With DFT-r2SCAN, we obtain for cotunnite (PbCl2) (+3% (001) biaxial strain) a lattice constant a of 7.889 Å, a lattice constant b of 4.686 Å, a lattice constant c of 8.926 Å, a density of 5.598 g/cm³, a mean distance to the nearest neighbour of 2.833 Å and a shortest distance from Pb to its first shell of neighbours of 2.790 Å. Experimentally, PbCl2 (Pnma) has a = 7.608, b = 4.525, c = 9.03 Å (on the paper's own axes). Experimentally, unstrained PbCl2 (cotunnite, Pnma) has a density of 5.98 g/cm³.
Calculations on Ti2Mn2GaC3 (space group P63/mmc, #194) with DFT-PBE yield a lattice constant a of 2.986 Å and a lattice constant c of 22.22 Å.
Calculations on ordered Ga0.5Al0.5P (space group R3m, #160) (under 1.5 GPa pressure) with DFT-PBEsol yield a lattice constant a of 3.836 Å, a lattice constant c of 18.79 Å, a density of 3.301 g/cm³, a mean distance to the nearest neighbour of 2.347 Å, a shortest distance from Al to its first shell of neighbours of 2.349 Å and a longest distance from Al to its first shell of neighbours of 2.354 Å.
Calculations on Pb4SSeTe2 (space group C2/m) with DFT (LDA) yield a lattice constant a of 14.44 Å, a lattice constant b of 4.363 Å, a lattice constant c of 7.557 Å, a density of 8.467 g/cm³, a mean distance to the nearest neighbour of 3.023 Å and a β of the conventional cell of 100.0 °.
With DFT-r2SCAN, we obtain for MoCrSi2 (space group P21, #4) (+0.8% (100) biaxial strain) a lattice constant a of 4.695 Å, a lattice constant b of 4.772 Å, a lattice constant c of 4.759 Å, a density of 6.358 g/cm³, a mean distance to the nearest neighbour of 2.371 Å and a shortest distance from Cr to its first shell of neighbours of 2.326 Å.
Calculations on tetragonal Fe2As with DFT-PBE yield a lattice constant a of 3.670 Å, a lattice constant c of 5.785 Å, a density of 7.956 g/cm³ and a mean distance to the nearest neighbour of 2.405 Å. When it is measured, a = 3.628, c = 5.978 Å (295 K, powder X-ray diffraction).
With DFT-PBE, we obtain for Au9Ag2CuIn3 (space group P3m1, #156) (under 4 GPa pressure) a lattice constant a of 4.536 Å, a lattice constant c of 16.75 Å, a density of 13.34 g/cm³, a mean distance to the nearest neighbour of 2.701 Å, a shortest distance from Au to its first shell of neighbours of 2.558 Å and a longest distance from Au to its first shell of neighbours of 3.366 Å.
Calculations on PbCdSeTe (space group R3m, #160) with DFT-PBEsol yield a lattice constant a of 4.278 Å, a lattice constant c of 20.87 Å, a density of 7.925 g/cm³ and a mean distance to the nearest neighbour of 2.945 Å.
Calculations on Li2AuGe (space group F-43m, #216) (under 4.5 GPa pressure) with DFT-PBE yield a lattice constant a of 6.130 Å, a density of 8.175 g/cm³, a mean distance to the nearest neighbour of 2.654 Å, a shortest distance from Ge to its first shell of neighbours of 2.654 Å, a longest distance from Ge to its first shell of neighbours of 2.654 Å and a change in volume of -5.858 %. Experimentally, Li2AuGe (F-43m) at ambient pressure has a = 6.17 Å (diffraction).
With DFT-PBEsol, we obtain for elpasolite K2NaAlF6 (-2% (111) biaxial strain) a lattice constant a of 8.056 Å, a density of 3.079 g/cm³, a mean distance to the nearest neighbour of 2.055 Å, a shortest distance from Na to its first shell of neighbours of 2.215 Å, a longest distance from Na to its first shell of neighbours of 2.215 Å and a strain normal to the (111) plane of 1.573 %. In the lab, unstrained K2NaAlF6 (cubic Fm3m elpasolite, Fm-3m) shows a = 8.119 Å (X-ray diffraction). In the lab, unstrained K2NaAlF6 (elpasolite, Fm-3m) shows a density of 3.002 g/cm³ (calculated from X-ray cell).
With DFT-PBEsol, we obtain for CdMnSe2 (space group C2/m, #12) (+1% (010) biaxial strain) a lattice constant a of 14.51 Å, a lattice constant b of 3.829 Å, a lattice constant c of 6.831 Å, a density of 6.447 g/cm³, a mean distance to the nearest neighbour of 2.710 Å and a shortest distance from Se to its first shell of neighbours of 2.671 Å.
With r²SCAN+D3(BJ), we obtain for Hf2ZrTaSe8 (space group P2/m, #10) (under uniaxial strain of -1% in the [010] direction) a lattice constant a of 6.402 Å, a lattice constant b of 3.642 Å, a lattice constant c of 12.42 Å, a density of 7.232 g/cm³, a mean distance to the nearest neighbour of 2.635 Å and a shortest distance from Ta to its first shell of neighbours of 2.612 Å.
Calculations on TeSO6 (space group I4/mmm, #139) (under 7.5 GPa pressure) with DFT-PBEsol yield a lattice constant a of 4.973 Å, a lattice constant c of 14.21 Å, a density of 4.832 g/cm³, a mean distance to the nearest neighbour of 1.672 Å and a mean distance from the Te site to its 6 nearest neighbours of 1.896 Å.
With DFT (LDA), we obtain for TaV2W3 (space group Cmmm, #65) (under uniaxial strain of -1.5% in the [100] direction) a lattice constant a of 3.054 Å, a lattice constant b of 4.473 Å, a lattice constant c of 12.95 Å, a density of 15.66 g/cm³, a mean distance to the nearest neighbour of 2.602 Å and a shortest distance from V to its first shell of neighbours of 2.580 Å.
Calculations on BiPF10 (space group P-1, #2) with PBE+D3(BJ) yield a lattice constant a of 5.188 Å, a lattice constant b of 5.362 Å, a lattice constant c of 7.370 Å, a density of 3.936 g/cm³, a mean distance to the nearest neighbour of 1.789 Å and a shortest distance from Bi to its first shell of neighbours of 1.986 Å.
With rVV10, we obtain for CaCdPF (space group P4/nmm, #129) a lattice constant a of 4.141 Å, a lattice constant c of 8.774 Å, a density of 4.470 g/cm³ and a mean distance to the nearest neighbour of 2.555 Å.
Calculations on Zr7C3N4 (space group C2/m) (-1.6% biaxial strain in the (001) plane) with DFT-PBE yield a lattice constant a of 14.11 Å, a lattice constant b of 3.234 Å, a lattice constant c of 8.097 Å, a density of 7.066 g/cm³, a mean distance to the nearest neighbour of 2.289 Å and a shortest distance from N to its first shell of neighbours of 2.294 Å.
With rev-vdW-DF2, we obtain for SnPtS4 (space group P-3m1, #164) a lattice constant a of 3.628 Å, a lattice constant c of 10.89 Å, a density of 5.914 g/cm³ and a mean distance to the nearest neighbour of 2.496 Å.
With DFT-PBEsol, we obtain for LaCoO3 (space group Imma, #74) (-4.5% (010) biaxial strain) a lattice constant a of 5.097 Å, a lattice constant b of 7.994 Å, a lattice constant c of 5.191 Å, a density of 7.720 g/cm³, a mean distance to the nearest neighbour of 1.983 Å and a shortest distance from Co to its first shell of neighbours of 1.844 Å. As measured, unstrained LaCoO3 (perovskite, R-3c) has a density of 7.3 g/cm³ (from unit-cell volume).
With DFT-PBE, we obtain for CrVO3 (space group R32) (+1% biaxial strain in the (0001) plane) a lattice constant a of 4.973 Å, a lattice constant c of 13.96 Å, a density of 5.032 g/cm³, a mean distance to the nearest neighbour of 1.976 Å, a shortest distance from O to its first shell of neighbours of 1.973 Å and a longest distance from O to its first shell of neighbours of 2.052 Å.
With DFT-PBEsol, we obtain for Pb2O3 (space group Cmcm, #63) (under uniaxial strain of -2% in the [100] direction) a lattice constant a of 3.284 Å, a lattice constant b of 11.15 Å, a lattice constant c of 8.188 Å, a density of 10.25 g/cm³, a mean distance to the nearest neighbour of 2.238 Å and a shortest distance from Pb to its first shell of neighbours of 2.199 Å. In the lab, unstrained Pb2O3 (P21/c) shows a density of 10.05 g/cm³ (298 K).
With DFT-PBE, we obtain for V5Fe3CoSb4 (space group R3m, #160) a lattice constant a of 4.170 Å and a lattice constant c of 40.53 Å.
Calculations on Mn2STe (space group P21/m) (-2.4% uniaxial strain along [001]) with DFT-PBE yield a lattice constant a of 6.703 Å, a lattice constant b of 3.841 Å, a lattice constant c of 6.562 Å, a density of 5.627 g/cm³, a mean distance to the nearest neighbour of 2.622 Å and a shortest distance from Mn to its first shell of neighbours of 2.555 Å.
Calculations on Al4P3Sb (space group R3m) (-2% uniaxial strain along [0001]) with DFT-PBE yield a lattice constant a of 4.030 Å, a lattice constant c of 38.72 Å, a density of 2.950 g/cm³, a mean distance to the nearest neighbour of 2.396 Å, a shortest distance from Al to its first shell of neighbours of 2.356 Å and a longest distance from Al to its first shell of neighbours of 2.641 Å.